First-principles data

L12 TaRh₃, +2.4% strain applied along the [001] axis | LDA | volume: 14.1 Å³/atom; vs experimental value: unstrained TaRh3 (Pm-3m): volume 14.38 Å³/atom (diffraction)
O1-NiO₂, +0.75% strain applied along the [1-100] axis | PET-MAD-S 1.6+D3(BJ) (machine-learned potential) | volume: 10.0 Å³/atom
PdCu2Ag (P4/mmm) | vdW-DF3-opt1 | volume: 13.6 Å³/atom
YTiIrZn (#216) | LAK | volume: 18.7 Å³/atom
LaCoGa₃ (#107) | LAK | volume: 19.6 Å³/atom
Ta₂ZnC (#166) | PBEsol | volume: 14.0 Å³/atom
MgCu₂Se₂ (#166) | PBEsol | volume: 17.7 Å³/atom
Pt₃RhCu₂Al₆ (#107), ε_biax = -1% in the (001) plane | N12 | volume: 13.6 Å³/atom
Na₂BaSnBr₆ (#146) | PBEsol | volume: 33.6 Å³/atom
HfCuAl₅ (#123) | r2SCAN | volume: 16.4 Å³/atom
YNiHgGe₂ (#119), ε_biax = +0.75% in the (001) plane | r2SCAN-L | volume: 19.0 Å³/atom
CuAu-ordered CuInSe₂ | LDA | volume: 23.3 Å³/atom; vs experimental value: CuInSe2 (I-42d): volume 24.30 Å³/atom (293 K, diffraction)
K₂AlGaSe₄ (#82) | PET-OMAD-S (machine-learned potential) | volume: 28.2 Å³/atom
NaBe₄As₃ (#166) | optB86b-vdW | volume: 16.1 Å³/atom
HgCd₅S₃Se₃ (#156) | BEEF-vdW | volume: 28.8 Å³/atom
Ga₂Al₃P₄As (#44) | GFN1-xTB (tight binding) | volume: 21.8 Å³/atom